Calculated properties

Compound	Symmetry	System	Functional	Calculated electronic band gap [eV]	experiment
AgCsMoS4	F-43m	-	r²SCAN	2.07	-
GaSc2AlB2N6	Cm	-	WC	2.06	-
Ge2SeTe	Cm	+0.75% uniaxial strain along [010]	HSE06@PBE	0.62	-
Ge3S2Se2Sn	Imm2	at 2 GPa	HSE03	0.41	-
B2Ir3Pt3Zr2	P4mm	-	PBEsol	0.00	-
trilithium bismuthide (Li3Bi)	P6_3/mmc	-	GW (G0W0@PBE)	0.89	Li3Bi (Fm-3m): band gap = 0.7 eV (thermal gap)
Ag2InMg	Fm-3m	-	PBE+D3	0.00	-
tetragonal perovskite lead titanium oxide	-	-	GW (G0W0@PBE)	3.23	-
calcite-type manganese(II) carbonate	-	-1.5% biaxial strain in the (10-10) plane, other dimensions held	PBE	2.22	-
zinc-blende ZnS	-	-	B3LYP	3.55	band gap = 3.8 eV (zincblende, direct)
ordered Ga0.5Al0.5Sb	P3m1	-	PBEsol0	1.26	-
Br10CdCs6Zn	I-42m	+3% biaxial strain in the (001) plane	HSE06@PBE	4.40	-
rutile stannic oxide	P4_2/mnm	+1.2% shear strain between [100] and [001]	WC	0.87	SnO2 (P42/mnm): band gap = 3.6 eV (n-type)
Pb7S4Se3	R-3m	R-3m order with 43% unlike pairs	PBEsol	0.17	-
La2Zr2O7	Fd-3m	-0.5% uniaxial strain along [111]	PW91	3.92	-
ordered In0.5Ga0.5N	Pmn2_1	+2% biaxial strain in the (001) plane, other dimensions held	PBE0@PBE	1.75	In0.5Ga0.5N (alloy, wurtzite, P63mc): band gap = 1.75 eV (film, 295 K, optical absorption)